Computed values

MACE-MPA-0+D3(BJ) (machine-learned potential) run on monoclinic ZnIn₆SiN₈ (Pm, #6) finished: volume = 14.6 Å³ per atom
PET-OMAD-S (machine-learned potential) run on monoclinic SnHfSiO₆ (P2, #3), uniaxial strain ε = +1.5% along [010] finished: energy relative to the unstrained cell = 0.562 meV/atom, uniaxial stress, positive in tension = 0.596 GPa
SCAN run on hexagonal Tl₂VCS (P6̄m2, #187), nonmagnetic calculation finished: density of states within about 0.4 eV of the Fermi level = 0.600 states/eV per atom, energy relative to the ferromagnetic start = 358.0 meV per V atom
PBE run on hexagonal Ge₃C (P6̄m2, #187) (remark: without LO-TO splitting) finished: highest zone-center phonon = 769 cm⁻¹
RPBE run on L10 FeNi (P4/mmm) finished: calculated band gap = 0.00 eV
PBE run on ZrNbSi2 (Pmmm) (remark: doubtful: it includes the strain energy of another functional's geometry) finished: formation energy = -0.42 eV per atom
r2SCAN run on orthorhombic GaB₃N₂P₂ (Pmm2, #25) (remark: doubtful: it includes the strain energy of another functional's geometry) finished: formation energy = -0.12 eV per atom
PBE run on monoclinic CaScGa₈ (C2/m, #12), sheared by +1.5% between the [001] and [010] axes (remark: doubtful) finished: density of states within about 0.2 eV of the Fermi level = 0.411 states/eV per atom
LDA run on tetragonal MgCu₂O₃ (P4mm, #99), external pressure of 6 GPa finished: volume = 9.3 Å³ per atom; vs expt.: MgCu2O3 (Pmmn) at ambient pressure: volume 9.94 Å³/atom (diffraction)
LDA run on rhombohedral Ti₄C₃ (R3̄m, #166), (101̄0) in-plane biaxial strain of -1.5% finished: density of states within about 0.2 eV of the Fermi level = 0.716 states/eV per atom
PBE run on Ga-I, uniaxial strain ε = +0.8% along [010] finished: density of states within about 0.2 eV of the Fermi level = 0.199 states/eV per atom
PET-MAD-S 1.6 (machine-learned potential) run on cubic BeNi (Pm3̄m, #221), (001) in-plane biaxial strain of -1.6% finished: energy relative to the unstrained cell = 3.829 meV/atom, mean in-plane stress, positive in tension = -4.435 GPa
PBE run on rhombohedral ZrTi₂MoN₄ (R3m, #160), external pressure of 3 GPa finished: density of states within about 0.2 eV of the Fermi level = 0.458 states/eV per atom
mBJ run on tetragonal Pb₂ZrTiO₆ (P4/mmm, #123), external pressure of 3 GPa (remark: doubtful) finished: electron effective mass = 1.02 electron masses
PBEsol run on orthorhombic HfZrO₄ (Pmmn, #59), (001) in-plane biaxial strain of +2% finished: mean electronic relative permittivity = 5.394, long-wavelength refractive index (mean over directions) = 2.322
PBEsol run on trigonal Zn₂SSe (P3m1, #156), (0001) in-plane biaxial strain of +2% finished: electron effective mass = 0.13 electron masses
PBEsol run on rhombohedral GeSi₇ (R3m, #160) finished: density = 2.747 g/cm³, mean distance to the nearest neighbour = 2.356 Å, lattice constant a = 3.861 Å, lattice constant c = 37.82 Å, mean distance from the Ge site to its 4 nearest neighbours = 2.383 Å
LDA run on orthorhombic SiGe (Pmma, #51) finished: volume = 20.9 Å³ per atom
LAK run on ZnSnN2 (P21/c) finished: electron effective mass = 0.10 electron masses
PET-MAD-S 1.6 (machine-learned potential) run on hexagonal TaTiAl₆ (P6̄m2, #187) finished: formation energy = -0.25 eV per atom
PBE run on triclinic Pb₂B₂O₅ (P1̄, #2) finished: calculated smallest direct gap = 2.912 eV
PET-MAD-S 1.6 (machine-learned potential) run on Ca3SiGe5 (R3), -2.4% biaxial strain in the (0001) plane finished: energy relative to the unstrained cell = 11.10 meV/atom, mean in-plane stress, positive in tension = -3.297 GPa
PBEsol run on monoclinic YNbO₄ (P2₁/c, #14), (001) in-plane biaxial strain of -1.2% finished: volume = 12.8 Å³ per atom; vs expt.: unstrained YNbO4 (C2/c): volume 12.22 Å³/atom (diffraction)
PBEsol run on monoclinic ZrMoO₅ (Pm, #6), (010) in-plane biaxial strain of -1% finished: calculated band gap = 0.56 eV
PET-OMat-S (machine-learned potential) run on TaSb2PO10 (Amm2) finished: lowest optical phonon at the zone centre (negative if imaginary) = -244.5 cm⁻¹
PBE run on W6Ir5Pt (Pmm2) finished: density of states within about 0.4 eV of the Fermi level = 0.578 states/eV per atom
PBE run on SnSi2O6 (C2) finished: calculated smallest direct gap = 3.445 eV
vdW-DF-C09 run on L11 CoPt finished: magnetic moment = 1.08 μB per atom; vs expt.: CoPt (L1_0, P4/mmm): saturation moment per atom 0.95 μB (sample only partially ordered, neutron diffraction)
PBE run on ZrN (P63/mmc) finished: density of states within about 0.2 eV of the Fermi level = 0.370 states/eV per atom
SevenNet-l3i5 (machine-learned potential) run on tetragonal FeS (P4/nmm, #129) (remark: doubtful: it includes the strain energy of another functional's geometry) finished: formation energy = -0.55 eV per atom; vs expt.: FeS (troilite, α, P-62c): formation enthalpy -23.9 kcal/mol
rigid-ion Morse (force field) run on cubic Mg₃ZnO₄ (Pm3̄m, #221) finished: bulk modulus = 173 GPa
PBE run on tetragonal PdPb₂ (I4/mcm, #140), (001) in-plane biaxial strain of -0.5% finished: volume = 24.6 Å³ per atom; vs expt.: unstrained PdPb2 (I4/mcm): volume 22.95 Å³/atom (diffraction)